Within r²SCAN+rVV10, Ba$_2$SbCl (space group No. 62) is found to have a ρ$_{calc}$ of 4.58 g cm⁻³, a decomposition energy (negative if stable) of 24 meV per atom and an atomisation energy per atom of 4.12 eV atom⁻¹. Within PBEsol+DMFT at 600 K, paramagnetic, Cs2VAs2 (space group Ibam) (double counting: following, kelvin: 600) is found to have a DMFT band gap in the paramagnetic phase of 0.0 eV, a maximum persistent local magnetic moment along one axis in the paramagnetic state (DMFT) of 1.0 Bohr magnetons and a maximum root-mean-square z component of the instantaneous local moment in DMFT of 2.04 Bohr magnetons. Within optB86b-vdW, SiH$_2$F$_2$ (space group No. 42) is found to have a calculated direct gap E$_g$^dir of 6.64 eV. Within GGA-PBE, LaCu5S4 (space group P2/m) is found to have a formation energy per atom of -0.65 eV atom⁻¹. Mg$_2$CaN$_2$ (space group No. 164) was studied in r2SCAN meta-GGA, where its compression modulus equals 111 GPa. NbZr$_2$I$_6$ (space group No. 2) was studied in r²SCAN+D4, where its formation energy per atom equals -0.86 eV atom⁻¹. Na4Cu3Cr6Se12 (space group P1) was studied in r²SCAN+rVV10, where its maximum local moment m$_{max}$ equals 3.60 Bohr magnetons, its saturation magnetic polarisation J$_s$ equals 0.46 T, its spin polarization ratio at the Fermi energy (absolute value) equals 98 % and its ferromagnetic stabilization energy relative to the lowest competing magnetic order equals 15 meV per magnetic atom. Tl$_4$Cs$_2$SbF$_9$ (space group No. 1) was studied in r²SCAN+rVV10, where its formation energy per atom equals -2.34 eV atom⁻¹. Ti2FeRh5B2 (space group P4/mbm) (compare: mixture) was studied in DFT-LDA, where its V$_0$ (LDA) equals 12.00 Å^3/atom, its LDA formation energy equals -0.556 eV atom⁻¹ and its LDA max. site moment equals 2.93 Bohr magnetons. NiCo$_3$ (space group No. 221) was studied in r2SCAN meta-GGA, where its formation energy per atom equals -0.01 eV atom⁻¹. LiBF4 (space group Cc) was studied in r2SCAN meta-GGA, where its volume per atom equals 14.9 Å^3/atom. In the lab, LiBF4 (P3121) shows a volume of 12.67 Å³/atom (200 K, diffraction). Within the free ion's multiplets, U3P3S (space group C2) is found to have an effective magnetic moment of the free f ion at 300 K of 3.7 Bohr magnetons. Within r²SCAN+rVV10, MnBe5P4 (space group I-4) is found to have a calculated E$_g$ of 0.74 eV. Within GGA-PBE, Fe$_3$NaO$_5$ (space group No. 9) is found to have a ρ$_{calc}$ of 3.51 g cm⁻³, a decomposition energy (negative if stable) of 13 meV per atom and an atomisation energy per atom of 4.87 eV atom⁻¹. Nb$_4$CsO$_6$ (space group No. 123) was studied in r2SCAN meta-GGA, where its magnetization M equals 0.00 Bohr magnetons per atom. MnBr (space group No. 11) was studied in r²SCAN+U+rVV10, where its formation energy per atom equals -0.65 eV atom⁻¹. In$_2$NiBa (space group No. 63) was studied in r2SCAN meta-GGA, where its volume per atom equals 25.9 Å^3/atom. CaRbAs (space group No. 62) was studied in r²SCAN+rVV10, where its magnetization M equals 0.00 Bohr magnetons per atom. FeCoRbF$_7$ (space group No. 99) was studied in r2SCAN meta-GGA, where its magnetization M equals 0.00 Bohr magnetons per atom. RuRbO$_3$ (space group No. 227) was studied in r2SCAN meta-GGA, where its magnetization M equals 0.00 Bohr magnetons per atom. Within a fit to the RPA's screening (on r²SCAN's bands), Mg$_5$Pb$_2$Se$_7$ (space group No. 166) is found to have a range-separation parameter of 1.20 Å⁻¹. Within HSE06 hybrid DFT, GaB$_4$O$_6$N (space group No. 186) is found to have a calculated direct gap E$_g$^dir of 7.83 eV. Within r2SCAN meta-GGA, chalcopyrite BeCN$_2$ is found to have a ρ$_{calc}$ of 3.34 g cm⁻³ and an atomisation energy per atom of 5.71 eV atom⁻¹. Within DD-RSH-CAM with spin-orbit coupling, ZnLi$_2$SiS$_4$ (space group No. 82) is found to have a calculated DD-RSH-CAM E$_g$(min. direct) − E$_g$(fundamental) of 0.08 eV. Within r²SCAN+rVV10, BaCuNbSe4 (space group I-4) is found to have a magnetization M of 0.00 Bohr magnetons per atom. Within r²SCAN+rVV10, defect chalcopyrite In$_2$HgTe$_4$ is found to have a magnetization M of 0.00 Bohr magnetons per atom. Co$_3$P$_4$O$_{14}$ (space group No. 14) (element: Li) was studied in r²SCAN+U, where its mean potential for lithium intercalation equals 5.02 V and its gravimetric capacity when filled with Li equals 25 mAh/g. MgCsCl$_3$ (space group No. 194) was studied in r²SCAN+rVV10, where its ρ$_{calc}$ equals 3.19 g cm⁻³, its decomposition energy (negative if stable) equals -26 meV per atom and its atomisation energy per atom equals 3.66 eV atom⁻¹. Experimentally, it has a density of 3.09 g/cm³ (hexagonal, CsNiCl3 type, single crystal, X-ray density). Within r²SCAN+rVV10, WNBr$_3$ (space group No. 26) is found to have a magnetization M of 0.00 Bohr magnetons per atom. Within r²SCAN+D4, AlGe$_2$I$_7$ (space group No. 157) is found to have a calculated E$_g$ of 2.58 eV. Cu$_3$Mg$_3$EuBa$_2$ (space group No. 38) was studied in GGA-PBE, where its formation energy per atom equals -0.08 eV atom⁻¹. Within r²SCAN+U, Re$_2$VLiO$_6$ (space group No. 146) is found to have a calculated direct gap E$_g$^dir of 0.73 eV.